According to LDA, rhombohedral Sc₂In₂GaN₅ (#160) (remark: without LO-TO splitting) has a highest-frequency Γ mode without LO–TO splitting of 635 cm⁻¹.
According to SevenNet-l3i5 (machine-learned potential), cubic Hf₃N₄ (#220) has a formation energy per atom of -1.53 eV atom⁻¹.
According to GLLB-SC, a sheet of PbSeO3 (-0.75% biaxial strain in its plane) has a calculated Eg^dir of 6.244 eV.
According to GGA-PBE, Co3In6Al4 (P63/mmc) has a maximum spin magnetic moment on a single atom of 0.000 μB.
At the SevenNet-l3i5 (machine-learned potential) level, monoclinic SnGeSi₂O₈ (#6) ((100) in-plane biaxial strain of -0.75%) shows a V/N of 9.4 Å3/atom.
According to GGA-PBEsol, LiBiTiSnO6 (R3) (+1.5% uniaxial strain along [11-20]) has an electron effective mass of 2.48 m₀.
At the LDA level, RhCoAl2 (P4/mmm) (+1.5% uniaxial strain along [100], other dimensions held) shows a DOS within ~0.2 eV of EF of 0.406 states/eV per atom and a mean Fermi speed of 3.615 10⁵ m/s.
According to GGA-PBE, rhombohedral LaCuSbCl (#160) (remark: doubtful) has a harmonic average of the effective mass of holes over crystal directions of 1.818 m₀.
According to GGA-PBEsol, orthorhombic Fe₂CoPtNi₄ (#47) (sheared by +2.25% between the [100] and [010] axes) has a total magnetic moment per atom of 1.28 Bohr magnetons per atom.
At the PBE+D3(BJ) level, monoclinic W₂Ti₂SSe₇ (#6) shows a theoretical density of 7.209 g/cm3, a mean distance to the closest neighbouring atom of 2.508 angstrom, an a of 5.772 angstrom, a unit-cell parameter b of 3.334 angstrom, a lattice constant c of 12.55 angstrom and an angle β between the conventional lattice vectors a and c of 90.02 deg.
At the r²SCAN level, rhombohedral Hf₄Pt₃NiGe₄ (#160) (at the lattice parameters of Ti₄Pt₃NiGe₄) shows a harmonic average of the effective mass of holes over crystal directions of 0.452 m₀.
According to GGA-PBE, Si5Ge4Sn (R3m) (+0.8% biaxial strain in the (0001) plane) has an a of 4.051 angstrom, a lattice constant c of 49.33 angstrom, a theoretical density of 3.906 g/cm3, a mean distance to the closest neighbouring atom of 2.435 angstrom, a shortest Si–neighbor distance in the first coordination shell of 2.368 angstrom and a distance from Si to its farthest first-shell neighbor of 2.463 angstrom.
At the GGA-PBE level, rhombohedral Sc₃AlO₆ (#146) (remark: doubtful) shows a harmonic average of the effective mass of holes over crystal directions of 1.329 m₀.
At the GGA-PBE level, orthorhombic Nb₃W₄Mo (#35) (+2% biaxial strain parallel to (001), zero out-of-plane strain) shows a mean distance to the closest neighbouring atom of 2.778 angstrom, a shortest W–neighbor distance in the first coordination shell of 2.738 angstrom and a distance from W to its farthest first-shell neighbor of 3.276 angstrom.
According to BLYP, a 2D form of VCl₃ (strained -1.2% along both in-plane axes) has a total magnetic moment per atom of 0.50 Bohr magnetons per atom.
According to PET-OMat-S (machine-learned potential), V4Hf2C5 (R-3m) has a Voigt–Reuss–Hill shear modulus of 91.40 GPa, a Young's modulus (Voigt–Reuss–Hill average) of 242.4 GPa, an elastic tensor component C11 of 341.5 GPa, an elastic tensor component C12 of 191.6 GPa, an elastic tensor component C13 of 177.8 GPa and an elastic tensor component C33 of 318.4 GPa.
At the TPSS level, Mn2CoNi (P4/mmm) shows a V/N of 11.8 Å3/atom.
At the PET-OMat-S+D3(BJ) (machine-learned potential) level, rhombohedral Bi₂Sb₂S₃Se₃ (#160) (remark: without LO-TO splitting) shows a highest-frequency Γ mode without LO–TO splitting of 263 cm⁻¹.
According to vdW-DF-C09, orthorhombic K₂MgTiO₄ (#25) (remark: doubtful) has a harmonic average of the effective mass of holes over crystal directions of 1.648 m₀.
At the BLYP level, orthorhombic Ni₃Fe (#59) (remark: doubtful: it includes the strain energy of another functional's geometry) shows a relative energy vs. the Pm3̄m polymorph of 15.10 meV atom⁻¹.
According to SevenNet-0 (machine-learned potential), anatase HfO₂ has a θD from the mean sound velocity of 335.7 K. Experimentally, HfO2 (P21/c) has a Debye temperature of 484 K (polycrystal, from elastic constants, from sonic-resonance elastic moduli).
According to PET-OMat-S+D3(BJ) (machine-learned potential), hexagonal Ga₂TeSe (#187) (at 3 gigapascals) (remark: without LO-TO splitting) has a highest-frequency Γ mode without LO–TO splitting of 305 cm⁻¹.
According to PBE0, trigonal Ge₃Si (#156) ((0001) in-plane biaxial strain of +0.75%) has a calculated Eg^dir of 1.395 eV.
At the GGA-PBE level, a sheet of MnBiAlTe4 shows a total magnetic moment per atom of 0.71 Bohr magnetons per atom.
According to GGA-PBEsol, rhombohedral GaAlO₃ (#161) ((101̄0) in-plane biaxial strain of +1.5%) has a lattice constant c of 13.40 angstrom, a theoretical density of 5.169 g/cm3, a mean distance to the closest neighbouring atom of 1.893 angstrom, a shortest Al–neighbor distance in the first coordination shell of 1.881 angstrom, a distance from Al to its farthest first-shell neighbor of 1.997 angstrom and a strain perpendicular to the (101̄0) plane of -0.993 %.
According to MACE-MPA-0 (machine-learned potential), MgCu3O4 (P-43m) has a Voigt–Reuss–Hill shear modulus of 15.66 GPa, a Young's modulus (Voigt–Reuss–Hill average) of 45.03 GPa, an elastic tensor component C11 of 126.2 GPa, an elastic tensor component C12 of 118.5 GPa and an elastic tensor component C44 of 35.77 GPa.
At the r²SCAN level, α-Zr (#194) (ε_[112̄0] = +1%, uniaxial) shows a DOS within ~0.2 eV of EF of 0.852 states/eV per atom, a mean Fermi speed of 3.752 10⁵ m/s, a strain energy of 0.859 meV atom⁻¹ and a longitudinal stress in uniaxial tension (+) or compression (−) of 1.158 GPa.
At the MACE-MPA-0 (machine-learned potential) level, tetragonal LaNiSi (#109) ((001) in-plane biaxial strain of -1%) shows a V/N of 20.4 Å3/atom.
According to PBE0, zincblende CuI ((111) in-plane biaxial strain of -2.25%) has a calculated Eg^dir of 2.914 eV. Measurements on unstrained CuI (F-43m) find a band gap of 3.0 eV (approximate).
At the GGA-PBE level, magnesite (MgCO₃) (#167) shows a harmonic average of the effective mass of holes over crystal directions of 3.301 m₀.
At the SevenNet-l3i5+D3(BJ) (machine-learned potential) level, orthorhombic InGaPSb (#25) ((100) in-plane biaxial strain of +1.2%) (remark: without LO-TO splitting) shows a highest-frequency Γ mode without LO–TO splitting of 329 cm⁻¹.
At the MACE-MPA-0 (machine-learned potential) level, rocksalt ScS (+2% biaxial strain parallel to (001), zero out-of-plane strain) shows a strain energy of 11.38 meV atom⁻¹ and a half-trace of the in-plane stress tensor (compression negative) of 4.759 GPa.